{"compound": "RhAgRb2Cl6", "space_group": "P-3m1", "system": "(11-20) surface, 10.4 Å thin film", "method": "r2SCAN+D3(BJ)-ATM", "calculated smallest direct gap [eV]": 1.239}
{"compound": "HgGeS", "space_group": "P3m1", "system": "(11-20) surface, 5.3 Å film", "method": "DFT (r2SCAN)", "calculated smallest direct gap [eV]": 1.429}
{"compound": "ordered Mg0.5Cd0.5S", "space_group": "Cm", "system": "(0 1 0) surface, 4.1 Å thin film", "method": "DFT-PBEsol", "calculated smallest direct gap [eV]": 2.758}
{"compound": "ZrSnSe4", "space_group": "Imm2", "method": "hybrid DFT (HSE06)", "calculated smallest direct gap [eV]": 1.286}
{"compound": "HgIn4P4S", "space_group": "R3m", "method": "DFT (LDA)", "calculated smallest direct gap [eV]": 0.192}
{"compound": "SrHOBr", "space_group": "C2/m", "method": "hybrid DFT (HSE06)", "calculated smallest direct gap [eV]": 5.686}
{"compound": "germanium diiodide", "space_group": "P63mc", "system": "two-dimensional (2D) nanosheet, number of layers: 1", "method": "HSEsol", "calculated smallest direct gap [eV]": 3.172, "hole effective mass (harmonic mean over directions) [m_0]": 0.750, "expt.": "bulk GeI2 (P-3m1): band gap 2.59 eV (optical measurement)"}
{"compound": "Ag2S3", "space_group": "Fdd2", "system": "(1 0 0) surface, 6.0 Å thin film", "method": "HISS", "calculated smallest direct gap [eV]": 2.370}
{"compound": "silver thioarsenate", "space_group": "Pmn21", "system": "(1 0 0) surface, 3.9 Å thin film", "method": "DFT-PBEsol", "calculated smallest direct gap [eV]": 1.393}
{"compound": "HgZn4Se2Te3", "space_group": "R3m", "system": "(11-20) surface, 8.5 Å film", "method": "hybrid DFT (HSE06)", "calculated smallest direct gap [eV]": 2.199}
{"compound": "CdRb2O2", "space_group": "Pbcn", "method": "SCAN", "calculated smallest direct gap [eV]": 1.792}
{"compound": "SrSbS2I", "space_group": "P21/m", "system": "(010) surface, 15.7 Å film", "method": "hybrid DFT (HSE06)", "calculated smallest direct gap [eV]": 2.633}
{"compound": "4H-silver(I) iodide", "system": "two-dimensional (2D) nanosheet, 3-layer", "method": "HISS", "calculated smallest direct gap [eV]": 3.188, "hole effective mass (harmonic mean over directions) [m_0]": 0.675, "expt.": "bulk AgI (wurtzite, P63mc): band gap 2.8 eV (300 K)"}
{"compound": "Sn2Pb3SeTe4", "space_group": "I4/mmm", "method": "HISS", "calculated smallest direct gap [eV]": 0.418, "hole effective mass (harmonic mean over directions) [m_0]": 0.089}
{"compound": "SnZrO4", "space_group": "I-4m2", "system": "(1 0 0) surface, 9.9 Å thin film", "method": "HISS+SOC", "calculated smallest direct gap [eV]": 5.027}
{"compound": "SnMgSb2", "space_group": "I-42d", "system": "(1 1 0) surface, 9.2 Å thin film", "method": "DFT (r2SCAN)", "calculated smallest direct gap [eV]": 0.867}
{"compound": "ordered Cs0.5K0.5ZnAs", "space_group": "P-3m1", "method": "DFT (LDA)", "remark": "doubtful: the gap is so narrow that the bands may be crossed or inverted", "calculated smallest direct gap [eV]": 0.133}
{"compound": "CsLaSTe", "space_group": "R3m", "system": "(11-20) surface, 4.5 Å film", "method": "HISS", "calculated smallest direct gap [eV]": 3.484}
{"compound": "Be2H3BO5", "space_group": "P1", "method": "HSE12s", "calculated smallest direct gap [eV]": 8.016}
{"compound": "IrSbAs", "space_group": "P21/c", "method": "DFT (r2SCAN)", "calculated smallest direct gap [eV]": 1.038}
{"compound": "HgRbF2Br", "space_group": "P21/m", "system": "(1 1 0) surface, 15.6 Å thin film", "method": "HISS", "calculated smallest direct gap [eV]": 4.520}
{"compound": "Rb2AgNbSe4", "space_group": "Fddd", "method": "SCAN+rVV10", "calculated smallest direct gap [eV]": 2.067}
{"compound": "ordered Sn0.25Si0.75", "space_group": "Imm2", "method": "DFT (LDA)", "remark": "doubtful: the gap is so narrow that the bands may be crossed or inverted", "calculated smallest direct gap [eV]": 0.181}
{"compound": "tetragonal tungstic oxide", "space_group": "P4/ncc", "method": "DFT (r2SCAN)", "remark": "doubtful: the cell's symmetry or starting geometry may have kept it from a lower structure", "calculated smallest direct gap [eV]": 0.918, "expt.": "WO3 (P21/c): smallest direct gap 3.5 eV (direct optical gap, photoelectrochemical)"}